DFT results

We ran PET-MAD-S 1.6 (machine-learned potential) on In4AlAs3Sb2 [Cm] and found that its bulk modulus B is 52 GPa.

When the (11-20) face of ilmenite-type lithium metaarsenate (7.2 Å thin film) is calculated with DFT (LDA), the conduction band minimum below the vacuum level is 5.13 eV.

When the (100) surface of CdZn2S2Se [Imm2] (7.9 Å film) is calculated with Stillinger-Weber (force field), the specific surface energy is 0.99 J m-2.

We ran DFT-PBEsol on a neutral Ti vacancy (VTi) in Co7Ti4Ge6 [Im-3m] (34-atom supercell, referenced to the pure elements) and found that its defect formation enthalpy ΔHf is 2.86 eV.

When Sn3ZrSe7S [Cm] is calculated with PBE+D3(BJ), the enthalpy of formation is -0.60 eV/atom.

We ran DFT-PBE on the (010) face of AgY2KO4 [C2/m] (8.6 Å thin film) (remark: doubtful: it includes the strain energy of another functional's geometry) and found that its specific surface energy is 1.03 J m-2.

When MoWN2 [P3m1] is calculated with PET-MAD-S 1.6 (machine-learned potential), the min. optical phonon freq. at Γ (imag. as negative) is 83.00 cm-1.

We ran PET-OMAD-S (machine-learned potential) on the (001) face of IrNbSi [Pnma] (7.3 Å thin film) and found that its specific surface energy is 2.88 J m-2.

When ZrGeTe4 [Cmc2_1] is calculated with vdW-DF2 (remark: doubtful: the gap is so narrow that the bands may be inverted), the direction-averaged hole mass mh (harmonic mean) is 0.378 m₀.

We ran DFT-PBEsol on rocksalt rubidium chloride and found that its enthalpy of formation is -1.98 eV/atom. Experiment gives it a formation enthalpy of -435.4 kJ/mol (B1, 298.15 K).

We ran DFT (LDA) on the (11-20) face of Al2InP2As [P3m1] (10.0 Å thin film) and found that its conduction band minimum below the vacuum level is 4.56 eV.

When ZnMgO2 [C2/m] is calculated with DFT-PBEsol, the calculated widest gap in the density of states around EF is 1.975 eV and the calculated E_LUMO − E_HOMO is 1.975 eV. In experiments on Mg0.5Zn0.5O (alloy), the band gap is 4.5 eV (film, metastable solid solution).

We ran PW91 on the (100) face of CuCoSi2 [Pmn2_1] (12.0 Å thin film) (remark: doubtful: it includes the strain energy of another functional's geometry) and found that its specific surface energy is 1.78 J m-2.

We ran DFT-PBE on the (11-20) face of Sn3Ge2Si [P3m1] (6.4-Å-thick slab passivated with hydrogen) and found that its conduction band minimum below the vacuum level is 3.83 eV.

We ran r²SCAN+D3(BJ) on a two-dimensional crystal of BiSbSeTe2 [C2/m] (2L) and found that its VBM depth below vacuum is 5.10 eV.

We ran PW91 on InGaAsSb [P3m1] and found that its N(E) within ~0.2 eV of EF is 0.112 states/eV per atom.

When Nb3TaP4 [C2] is calculated with DFT-PBEsol, the bulk modulus B is 206 GPa.

We ran DFT-PBEsol on a (0001) thin film of tantalum disilicide (TaSi2) (t ≈ 9 Å, outermost Si atoms replaced with Al) and found that its N(E) within ~0.2 eV of EF is 0.547 states/eV per atom.

When Co3MnB4 [Pm] is calculated with DFT-PBEsol, the magnetic moment per atom is 0.22 μB/atom. Experiment gives Co0.75Mn0.25B (alloy, Pnma) a saturation moment per atom of 0.2646 μB (VSM).

When a two-dimensional crystal of HfSSe [C2/m] (2L) is calculated with PBE+D3(BJ), the mean nearest-neighbour distance is 2.581 angstrom, the distance between the outermost atomic planes is 9.264 angstrom and the average layer-to-layer distance is 6.001 angstrom.

When the (100) face of CuLiO2 [C2/m] (10.0 Å thin film) is calculated with WC, the VBM depth below vacuum is 5.95 eV.

When the (11-20) surface of Mg2CdZnS4 [P3m1] (6.0 Å film) is calculated with DFT-PBE, the specific surface energy is 0.46 J m-2.

When the (010) face of Al2GeSiO7 [Cm] (11.8 Å thin film) is calculated with DFT-PBEsol, the mean nearest-neighbour distance is 1.716 angstrom, the distance between the top and bottom atomic planes of the slab is 10.89 angstrom and the min. internuclear distance is 1.598 angstrom.

We ran DFT-PBEsol on a (010) thin film of iron ditelluride (FeTe2) (thickness t ≈ 9 Å) and found that its magnetic moment per atom is 0.31 μB/atom.

We ran SevenNet-0 (machine-learned potential) on a sheet of alpha-SnO [P4/nmm] (1 layer) (remark: doubtful: it includes the strain energy of another functional's geometry) and found that its enthalpy of formation is -1.30 eV/atom.

When the (001) face of B1 magnesia (10.4 Å thin film) is calculated with DFT-r2SCAN (remark: doubtful: it includes the strain energy of another functional's geometry), the specific surface energy is 1.06 J m-2. Experiment gives it a surface energy of 1.2 J/m² (rock-salt, (001) face).

When the (001) face of Au2Mn [I4/mmm] (12.9 Å thin film) is calculated with MACE-MPA-0 (machine-learned potential), the specific surface energy is 1.07 J m-2.

When the (010) face of Ti3CN2 [Cmmm] (6.4 Å thin film) is calculated with DFT-PBEsol, the E_vac − EF is 3.42 eV.

When a neutral S vacancy (VS) (site 2 of 3) in Mo2S3Se [P-6m2] (36-atom supercell, referenced to the pure elements) is calculated with rev-vdW-DF2, the defect formation enthalpy ΔHf is 3.28 eV.

When the (010) face of Al2Ba3Si2 [Immm] (5.1 Å thin film) is calculated with DFT-PBE, the calculated electronic band gap is 0.00 eV.

When a neutral Co-on-Ti antisite (CoTi) in titanium cobalt antimonide (TiCoSb) [R3m] ((111) biaxial strain ε = -2% (indexed on the ordered crystal's axes), 24 atoms per cell, elemental reference states) is calculated with SevenNet-l3i5 (machine-learned potential), the defect formation enthalpy ΔHf is 2.34 eV.

When bcc chromium metal is calculated with DFT-PBE (remark: doubtful), the cell parameter a is 2.846 angstrom, the mass per unit volume is 7.492 g/cm³, the mean nearest-neighbour distance is 2.465 angstrom and the min. internuclear distance is 2.465 angstrom. In experiments on it, a = 2.88 Å and the density is 7.2 g/cm³ (bcc).